HfTaCu (space group #107)
functional: PET-MAD-S 1.6 (machine-learned potential)
average volume per atom: 17 Å^3/atom

Cu2Al2Te3Se (space group #5)
functional: HISS
average volume per atom: 26 Å^3/atom

ordered CdSe0.8Te0.2 (space group #160)
functional: LDA
average volume per atom: 29 Å^3/atom

Au2Cu (space group #139)
functional: r2SCAN
average volume per atom: 16 Å^3/atom

Cs2ThCl4I2 (space group #12)
functional: PBEsol
average volume per atom: 38 Å^3/atom

indium monosulfide (InS) (space group #58)
functional: r2SCAN
average volume per atom: 25 Å^3/atom
experiment: volume = 23.29 Å³/atom (diffraction)

Ti4CN2 (space group I-4m2)
functional: r2SCAN
average volume per atom: 11 Å^3/atom

InGa2AlAs4 (space group #25), +1.6% biaxial strain in the (001) plane
functional: r2SCAN+D3(BJ)
average volume per atom: 24 Å^3/atom

magnesium molybdate (MgMoO4) (space group #88)
functional: HSE06
average volume per atom: 11 Å^3/atom
experiment: MgMoO4 (C2/m): volume = 13.23 Å³/atom (293 K, diffraction)

Rb2Sn2SbBi (space group Cm)
functional: r2SCAN
average volume per atom: 40 Å^3/atom

MgCd2HgTe4 (space group #111), at 4 GPa
functional: LDA
average volume per atom: 31 Å^3/atom

Zr4V4Sn3Ge (space group I4mm)
functional: optPBE-vdW
average volume per atom: 19 Å^3/atom